C3H4FeO5 (Pc): calculated and measured properties

Volume
- calculated, r2SCAN+U+rVV10: 9.88 Å³/atom
- experiment: 10.41 Å³/atom (296 K, diffraction)